Simulation summary

r2SCAN gives KCoBr3 [P63/mmc] (spins ferromagnetic) a maximum site-projected spin moment of 2.575 Bohr magnetons.
HSE06 predicts that Ba2VO3 [C2/m] (on the lattice of Sr2VO3) has a maximum site-projected spin moment of 2.409 Bohr magnetons.
rVV10 predicts that C10H24N2NiO6 [C2] (at 3 GPa) has a maximum site-projected spin moment of 1.589 Bohr magnetons.
r2SCAN predicts that VWMoSe6 [P3m1] has a maximum site-projected spin moment of 1.086 Bohr magnetons.
r2SCAN predicts that CsCr5Se8 [C2/m] (at 1 GPa) has a maximum site-projected spin moment of 3.184 Bohr magnetons.
HSE06 predicts that wolframite-type iron tungstate (+0.75% biaxial strain in the (001) plane) has a maximum site-projected spin moment of 3.677 Bohr magnetons. When FeWO4 (P2/c) is measured, the ordered moment is 4.75 μB (for Fe, at 30 K, by neutron diffraction, on a powder).
HSE06 gives Pb2RuBiO6 [Fm-3m] (on the lattice of Ba2RuBiO6) a maximum site-projected spin moment of 2.195 Bohr magnetons.
PBEsol0 predicts that CdMoF6 [R-3] (+1.6% biaxial strain in the (0001) plane) has a maximum site-projected spin moment of 1.289 Bohr magnetons.
r2SCAN predicts that RbMnGeO4 [Pna21] has a maximum site-projected spin moment of 3.720 Bohr magnetons.
r2SCAN predicts that Pb4MnSe2Te3 [I4mm] (+1.2% biaxial strain in the (001) plane) (remark: not the ground state) has a maximum site-projected spin moment of 4.591 Bohr magnetons, an E_strained − E_unstrained of 3.131 meV atom⁻¹ and an average in-plane stress (σ_xx + σ_yy)/2 (tensile > 0) of 1.302 GPa.
PBEsol+SOC predicts that CrMn2I6 [C2/m] (+1% biaxial strain in the (001) plane) has a maximum site-projected spin moment of 4.360 Bohr magnetons and a max. abs. orbital moment on a single atom of 0.060 Bohr magnetons.
PBEsol gives HCoOCl [P63mc] (spins up-down-up-down) a maximum site-projected spin moment of 2.547 Bohr magnetons and an energy relative to the state initialized with parallel spins of -7.554 meV per Co atom.